DFT results

crystal & symmetry & case & functional & remark & result & experiment \\
\hline
Be$_{4}$S$_{3}$O & P$\bar{4}$3m & - & HSE06 & - & atomic volume 12 Å^3/atom & - \\
MoPt2Al & P4/mmm & - & MACE-MPA-0 (machine-learned potential) & - & atomic volume 15 Å^3/atom & - \\
ordered Cd$_{0.75}$Zn$_{0.25}$Se$_{0.25}$Te$_{0.75}$ & R3m & -2.25% biaxial strain in the (10-10) plane & SevenNet-0 (machine-learned potential) & - & lowest optical-branch frequency at the BZ center (negative for an imaginary mode) 21.94 cm-1 & - \\
Ca2RhNiZn & Imm2 & - & PET-OMat-S (machine-learned potential) & - & G$_{Hill}$ 28.58 GPa; Hill-averaged Young's modulus 74.95 GPa; ν$_{VRH}$ 0.311; polycrystalline longitudinal sound velocity 4.517 km s⁻¹; polycrystalline transverse sound velocity 2.365 km s⁻¹; Debye temperature from elastic wave velocities 290.4 K & - \\
HfAuCu4 & F-43m & - & PET-OMat-S (machine-learned potential) & - & atomic volume 14 Å^3/atom & - \\
SnBaF6 & R-3m & under uniaxial strain of -2% in the [11-20] direction & r²SCAN+SOC & - & atomic volume 15 Å^3/atom & - \\
Ba3SeO6 & R-3 & - & HSE06 & - & formation energy -2.1 eV per atom & - \\
TiPtS$_{2}$Se$_{2}$ & P$\bar{3}$m1 & - & rVV10 & - & lowest optical-branch frequency at the BZ center (negative for an imaginary mode) 33.61 cm-1 & - \\
Ca2ScIO6 & R3 & - & r2SCAN & - & atomic volume 13 Å^3/atom & - \\
Cu$_{2}$Au$_{2}$SnPbO$_{4}$ & C2 & - & PBEsol+D3(BJ)+U & - & atomic volume 15 Å^3/atom & - \\
Hf$_{2}$S & P$\bar{3}$m1 & - & r2SCAN & without LO-TO splitting & highest optical phonon frequency at Γ 344 cm-1 & - \\
AgCuO2 & Pmmm & - & rMS-RPBEl & - & N(E) within ~0.2 eV of E$_{F}$ 0.506 states/eV per atom; ⟨v$_{F}$⟩ 3.085 10⁵ m/s & - \\
V$_{3}$CuN & Pm$\bar{3}$m & - & SOGGA11 & - & atomic volume 12 Å^3/atom & - \\
MgCuZn$_{2}$ & P4/mmm & - & PET-OMAD-S (machine-learned potential) & - & formation energy -0.1 eV per atom & - \\
Pd7Sn & Fm-3m & - & r2SCAN & - & atomic volume 15 Å^3/atom & - \\
ordered Mg$_{0.5}$Cd$_{0.5}$Se$_{0.5}$S$_{0.5}$ & P1 & - & PBEsol & - & formation energy -0.9 eV per atom & - \\
Ca$_{2}$AgPt$_{3}$ & R$\bar{3}$m & - & SCAN+rVV10 & - & atomic volume 19 Å^3/atom & - \\
Ca2MgSe3 & P-3m1 & - & GW (G0W0 from LDA) & - & calculated direct band gap 3.742 eV & - \\
WNbMoAl & P4mm & on the lattice of TiNbMoAl & WC & - & N(E) within ~0.2 eV of E$_{F}$ 0.970 states/eV per atom; ⟨v$_{F}$⟩ 2.752 10⁵ m/s & - \\
WPt & Amm2 & - & HSE06 & - & Debye temperature from elastic wave velocities 363.1 K & - \\
AlBN$_{2}$ & R3m & +1% biaxial strain in the (0001) plane & PBEsol & - & lattice strain Δd/d$_{0}$ of the (0001) planes -0.298 % & - \\
SrSc$_{2}$O$_{4}$ & Fd$\bar{3}$m & - & PBEsol & - & atomic volume 14 Å^3/atom & - \\
NaAg$_{2}$BiBr$_{4}$Cl$_{2}$ & P1 & - & r2SCAN & - & average electronic part of the relative permittivity 4.093; direction-averaged n(0) 2.023 & - \\
ZrTiPtS6 & P3m1 & - & GW (G0W0 from HSE06) & - & calculated direct band gap 1.326 eV & - \\
ordered SrMg$_{0.5}$Zn$_{0.5}$ & P4mm & - & PBEsol & - & formation energy 0.0 eV per atom & - \\
In3AlAs4 & Pm & - & HSE06 & - & calculated band gap 0.9 eV & - \\
Cs2PdSe2 & Immm & - & mBEEF & - & electron effective mass 1.04 m_0 & - \\
ZrSnPtS$_{6}$ & P3m1 & - & r²SCAN+D3(BJ) & - & atomic volume 21 Å^3/atom & - \\
CsRbBr2F2 & I4mm & at 4 GPa & optPBE-vdW & - & calculated direct band gap 2.354 eV & - \\
ordered Mg$_{0.5}$Cd$_{0.25}$Zn$_{0.25}$Te & P$\bar{4}$m2 & - & r2SCAN & - & ε(0) 9 & - \\
elpasolite Cs$_{2}$NaLuF$_{6}$ & - & - & AM05 & - & calculated band gap 6.2 eV & - \\
MgPdF$_{6}$ & Fm$\bar{3}$m & - & HSE06 & - & atomic volume 15 Å^3/atom & MgPdF6 (R-3): volume 12.06 Å³/atom (diffraction) \\